Calculated properties

DFT-LDA run on tetragonal SrSnPb2 in P4/mmm, #123, at p = 0.5 GPa (remark: doubtful) finished: density of states N(E) averaged over approximately E_F ± 0.2 eV = 0.399 states/eV per atom, Fermi-surface average of v_F = 4.664 10⁵ m/s
HSE06 hybrid DFT run on rock-salt LiBr, at p = 15 GPa finished: computed smallest direct gap = 7.410 eV [experiment: LiBr (Fm-3m) at ambient pressure: optical gap 7.2 eV (lowest absorption peak)]
DFT (PBE) run on monoclinic ZrTi6N7 in C2/m, #12 (remark: doubtful: it includes the strain energy of another functional's geometry) finished: formation enthalpy = -1.8 eV per atom
SevenNet-0+D3(BJ) (machine-learned potential) run on orthorhombic CaSrZr2O6 in Amm2, #38 finished: lowest optical phonon frequency at Γ (imaginary shown as negative) = -96.27 cm⁻¹
PBEsol+D3(BJ) run on trigonal GaAl2N3 in P3m1, #156, P3m1 site ordering, fraction of unlike pairs = 17% (remark: doubtful: it includes the strain energy of another functional's geometry) finished: formation enthalpy = -1.2 eV per atom
DFT (PBEsol) run on stannite Cu2CdSnSe4 in I-42m, -1.6% biaxial strain in the (001) plane finished: volume = 24 Å^3/atom [experiment: unstrained Cu2CdSnSe4 (I-42m): volume 24.26 Å³/atom (diffraction)]
HSEsol run on rutile TiO2 in P42/mnm, -1% uniaxial strain along [100] finished: computed energy band gap = 3.3 eV [experiment: unstrained TiO2 (rutile, P42/mnm): band gap 3.0 eV (bulk)]
r2SCAN meta-GGA run on orthorhombic OsC2 in Pmmn, #59, lattice fixed to that of OsB2 finished: computed energy band gap = 0.0 eV
DFT (PBEsol) run on CsAu3PCl in P3m1 finished: hole conductivity effective mass (directional harmonic mean) = 0.318 m₀
WC run on alpha-GeTe in R3m, -2.4% biaxial strain in the (0001) plane (remark: doubtful: the gap is so narrow that the bands may be crossed or inverted) finished: computed energy band gap = 0.1 eV [experiment: unstrained GeTe (R3m): optical gap 0.8 eV (crystalline, approximate absorption edge, probably Burstein-shifted above the true gap)]
r2SCAN meta-GGA run on tetragonal Ba3Zr2TiO9 in P4/mmm, #123 finished: formation enthalpy = -3.6 eV per atom
HSE06 hybrid DFT run on orthorhombic FeS2 finished: computed smallest direct gap = 3.077 eV
SevenNet-l3i5 (machine-learned potential) run on hexagonal La3AgSiS7 in P6_3, #173, -1.5% biaxial strain parallel to (0001) finished: strain energy = 3.064 meV atom⁻¹, ⟨σ_∥⟩ (tension positive) = -1.403 GPa
AM05 run on trigonal ZrSiC2 in P3m1, #156 finished: computed smallest direct gap = 0.874 eV
DFT (PBEsol) run on tetragonal Ta3SbS10 in P4mm, #99 finished: formation enthalpy = -0.3 eV per atom
revTPSS run on marcasite-type FeSe2 in Pnnm, #58 (remark: doubtful: it includes the strain energy of another functional's geometry) finished: formation enthalpy = -0.4 eV per atom [experiment: formation enthalpy -108.7 kJ/mol, or -0.3755 eV/atom (powder, 298.15 K, assessed thermochemical data)]